* orthorhombic BaZn2O3 (Immm): GW (G0W0 from r2SCAN) theoretical direct band gap 4.11 eV, Z factor at the valence band edge 0.77, spectral weight of the quasiparticle peak at the CBM 0.83, theoretical band gap including spin-orbit coupling 3.54 eV, theoretical smallest same-k valence-to-conduction gap with SOC 4.10 eV
* monoclinic RbNaHfS3 (C2/c): HSE06 hybrid DFT theoretical direct band gap 3.23 eV, theoretical band gap including spin-orbit coupling 3.11 eV, theoretical smallest same-k valence-to-conduction gap with SOC 3.23 eV
* tetragonal K2NaNbOF5 (I4mm): HSE06 hybrid DFT theoretical direct band gap 3.29 eV
* monoclinic NaLiZn2Cl6 (C2/c): HSE06 hybrid DFT theoretical direct band gap 5.60 eV, theoretical band gap including spin-orbit coupling 5.60 eV
* tetragonal Cs2Ag2TiS4 (P4_2/mcm): HSE06 hybrid DFT theoretical direct band gap 2.88 eV, theoretical band gap including spin-orbit coupling 2.39 eV; vs measured: band gap = 2.44 eV (optical absorption)
* orthorhombic Ca2InCl5 (Cmcm): HSE06 hybrid DFT theoretical direct band gap 4.83 eV, theoretical band gap including spin-orbit coupling 4.36 eV
* rhombohedral Fr3Rb5H8 (R-3m): HSE06 hybrid DFT theoretical direct band gap 2.98 eV, theoretical band gap including spin-orbit coupling 2.96 eV, theoretical smallest same-k valence-to-conduction gap with SOC 2.96 eV
* tetragonal SrNd2Al2O7 (I4/mmm): HSE06 hybrid DFT (remark: 4f levels left out) theoretical direct band gap 5.12 eV
* hexagonal Tl3POS3 (P6_3): HSE06 hybrid DFT theoretical direct band gap 2.92 eV, theoretical band gap including spin-orbit coupling 2.40 eV, theoretical smallest same-k valence-to-conduction gap with SOC 2.75 eV
* tetragonal CsRb2NbTe4 (I-42m): HSE06 hybrid DFT theoretical direct band gap 1.74 eV, theoretical band gap including spin-orbit coupling 1.61 eV, theoretical smallest same-k valence-to-conduction gap with SOC 1.61 eV
* trigonal PbSnWO6 (P-31c): r2SCAN meta-GGA theoretical direct band gap 1.72 eV, theoretical band gap including spin-orbit coupling 1.69 eV
* triclinic C26H34N2O4S4 (P-1): r2SCAN+rVV10 theoretical direct band gap 1.31 eV
* triclinic PuSe2I2 (P-1): HSE06 hybrid DFT theoretical direct band gap 0.87 eV
* trigonal RbTaTeO6 (P-31c): HSE06 hybrid DFT theoretical direct band gap 4.08 eV, theoretical band gap including spin-orbit coupling 4.04 eV, theoretical smallest same-k valence-to-conduction gap with SOC 4.07 eV
* SrCoCl4 (I41/a): HSE06 hybrid DFT theoretical direct band gap 4.78 eV
* K2HgNpCl6 (R3): HSE06 hybrid DFT theoretical direct band gap 2.59 eV